ClH<sub>2</sub>LiO (space group #63) (+1.5% equibiaxial strain in (100), other strain components zero) was studied in PET-OMat-S (machine-learned potential) (remark: without LO-TO splitting), where its top optical phonon equals 3407 cm-1.

ordered Ga<sub>0.75</sub>Al<sub>0.25</sub>As (space group #38) (at 2 GPa) was studied in GFN1-xTB (tight binding) (remark: without LO-TO splitting), where its top optical phonon equals 335 cm-1.

Within PBE+D3(BJ), ordered W<sub>0.25</sub>Mo<sub>0.75</sub>S<sub>2</sub> (space group #8) (under uniaxial strain of +1% in the [001] direction) (remark: without LO-TO splitting) is found to have a top optical phonon of 466 cm-1.

Within GGA-PBE, WRe (space group Cmmm) (-2% biaxial strain in the (100) plane) (remark: doubtful: differences from other cells or methods may come from unequal k-meshes, smearings or other settings; without LO-TO splitting) is found to have a top optical phonon of 213 cm-1.

Within PET-OMat-S (machine-learned potential), HfN<sub>5</sub>Ti<sub>2</sub>V<sub>2</sub> (space group #166) (remark: without LO-TO splitting) is found to have a top optical phonon of 586 cm-1.

Within PBEsol+D3, HgF2 (space group P42/mnm) (remark: doubtful: it relaxed to a cell whose proportions differ from the given one's by over 8%; without LO-TO splitting) is found to have a top optical phonon of 458 cm-1.

Within PET-OMat-S+D3(BJ) (machine-learned potential), zinc-blende GaSb (space group F-43m) (on the lattice of AlSb) (remark: without LO-TO splitting) is found to have a top optical phonon of 219 cm-1. Experiment gives GaSb (F-43m) a highest zone-centre phonon of 226 cm⁻¹ (by Raman scattering, on a bulk sample).

GeBiSbS4 (space group I-4m2) was studied in SevenNet-0 (machine-learned potential) (remark: without LO-TO splitting), where its top optical phonon equals 235 cm-1.

GeScInTe4 (space group I-4m2) was studied in MACE-MPA-0 (machine-learned potential) (remark: without LO-TO splitting), where its top optical phonon equals 198 cm-1.

Within MACE-MPA-0 (machine-learned potential), Co<sub>4</sub>Fe<sub>3</sub>Mn<sub>5</sub> (space group #47) (remark: without LO-TO splitting) is found to have a top optical phonon of 204 cm-1.

Within PW91, Br<sub>3</sub>GeRb (space group #221) (at 2 GPa) (remark: without LO-TO splitting) is found to have a top optical phonon of 94 cm-1.

CuPt-ordered InP<sub>0.5</sub>As<sub>0.5</sub> (under uniaxial strain of -1% in the [0001] direction) was studied in r²SCAN (remark: without LO-TO splitting), where its top optical phonon equals 309 cm-1.